Simulation summary

Task: estimate the PBE+D3(BJ) result for a 2D slab of Nb2CS2 (R-3m) (layer count 1).
Answer: cleaving energy 0.6 J m⁻²

Q: What does DFT-LDA give for BaSn3 (P63/mmc)?
A: The atomic volume is 29 Å3/atom.
Experimentally, it has a volume of 30.93 Å³/atom (120 K, diffraction).